Computed values

Compound, Space group, Case, Functional, Remark, "Computed direct gap Eg,dir [eV]", experiment
SnSi4C5, R3m, under biaxial strain of +1.5% in the (0001) plane, HSE06 hybrid DFT, -, 3.469, -
AlGaInAs3, Cm, -, mBJ, -, 0.998, -
2H-WSSe, P63mc, -1% biaxial strain in the (0001) plane, r2SCAN+D3(BJ), -, 1.908, "WSSe (alloy, P63/mmc): optical gap = 1.77 eV (1 layer, micro-photoluminescence peak)"
1T-hafnium disulfide, -, under biaxial strain of -2% in the (0001) plane, GW (G0W0 from PBE), -, 2.606, -
GeSi5N8, R-3m, at 9 GPa, AM05, -, 2.490, -
silicon carbide, R3m, -, r2SCAN meta-GGA, -, 2.024, "SiC (cubic, F-43m): smallest direct gap = 6.0 eV (300 K)"
SnSi3C4, P3m1, -, HSE06 hybrid DFT, -, 3.563, -
Ba2ZrPbO6, Fm-3m, +1.5% biaxial strain in the (111) plane, PBE0@PBE, -, 4.475, -
Ti2BaSrO6, Pmm2, -, DFT (PBEsol), -, 2.191, "Ti2BaSrO6 (alloy, Pm-3m): smallest direct gap = 3.96 eV (film, optical transmittance)"
SnHfO4, Cmmm, +1.2% uniaxial deformation along [100], HSE06@PBE, -, 4.094, -
cubic aluminum arsenide, -, 3 GPa, HSE06 hybrid DFT, -, 3.184, "AlAs (zincblende, F-43m) at ambient pressure: smallest direct gap = 3.02 eV (300 K, earlier measurement quoted from literature)"
Pb2MoO5, C2/m, -2% uniaxial strain along [010], HSE06@PBE, -, 4.231, -
boron nitride, P-6m2, -, GW (G0W0 from PBE), -, 6.168, "BN (hexagonal (h-BN), P63/mmc): smallest direct gap = 6.45 eV (film, doped, 300 K, photocurrent excitation spectroscopy)"
Ba2ZrHfO6, P4/mmm, started as Pmmm, DFT-LDA, -, 3.369, -
MoWSe4, P-6m2, -1.5% uniaxial deformation along [0001], DFT-LDA, -, 1.369, "unstrained MoWSe4 (alloy, P63/mmc): smallest direct gap = 1.56 eV (optical absorption at room temperature)"
Mg3S2Se, I-4m2, -, DFT (PBEsol), -, 2.872, -
In2PAs, P-4m2, 0.5 GPa, DFT (PBEsol), doubtful: the gap is so narrow that the bands may be crossed or inverted, 0.133, -
SnZrS4, -, ultrathin sheet, HSEsol, -, 1.791, -
triclinic CaGe2O5, -, -, r2SCAN meta-GGA, -, 3.046, -
GaInPAs, P3m1, -, HSE06 hybrid DFT, -, 0.886, -
cesium silver indium chloride double perovskite, -, 1.5 GPa, revPBE, -, 1.133, -
lanthanum scandate, P3m1, constrained to the LaYO3 lattice, GW (G0W0 from PBE), -, 5.247, unstrained LaScO3 (Pnma): band gap = 6.0 eV (onset of optical conductivity)
zinc-blende magnesium oxide, -, -, r2SCAN+D4, -, 4.387, MgO (Fm-3m): band gap = 7.8 eV (direct)
wurtzite InP, P63mc, -, HSE06 hybrid DFT, -, 1.540, "InP (P63mc): band gap = 1.42 eV (nanostructure, 300 K, photoluminescence)"
NbTaCu2S6, Pmc2_1, -, DFT-LDA, -, 0.300, -
GaAlIn2P3As, Pmm2, 1 GPa, r2SCAN meta-GGA, -, 1.551, -
CdZnP2S6, C2, -, HSE06@PBE, -, 3.487, -
magnesium cyanamide, R-3m, -, DFT (PBEsol), -, 4.496, -
Zr3N2O3, Cmc2_1, under biaxial strain of +2% in the (100) plane, HSE06@PBE, -, 4.418, -
GaCa4LiAs4, Cm, +2.4% uniaxial deformation along [001], revPBE, -, 0.320, -
hexagonal lithium iodate, -, under biaxial strain of -2% in the (0001) plane, HSE06@PBE, -, 5.002, -
Mo2SSeTe2, P3m1, -, DFT (PBEsol), -, 0.360, -